First-principles data

- B₄Mo₃TiV₂ in Amm2: r2SCAN volume 10.8 Å³/atom
- Au₃La in P6₃/mmc: r2SCAN volume 22.7 Å³/atom
- Ca₂PtRa in Cmcm: r2SCAN+rVV10 volume 35.4 Å³/atom
- Ca₂IP in R3̄m: r2SCAN volume 29.7 Å³/atom; vs observed: volume 29.75 Å³/atom (diffraction)
- NaNdO₂ in I4₁/amd: r2SCAN volume 15.4 Å³/atom
- BaTe2F10 in C2/c: r2SCAN+rVV10 volume 14.7 Å³/atom
- Ca₇Ce₈CrH₄₈Re₈ in F4̄3m: r2SCAN volume 10.9 Å³/atom
- Ga₄GeSSb₂ in I4̄2m: r2SCAN+rVV10 volume 25.1 Å³/atom
- Ba₂Hf₆O₁₆Th in R3̄: r2SCAN volume 13.6 Å³/atom
- AlCu₂LaNi₂ in Cmmm: r2SCAN volume 15.5 Å³/atom
- C₃ClHf₂Ta₂ in R3m, without spin polarization: r2SCAN volume 15.2 Å³/atom
- Zr35Ti36IrAl36 in R-3m: r2SCAN volume 18.4 Å³/atom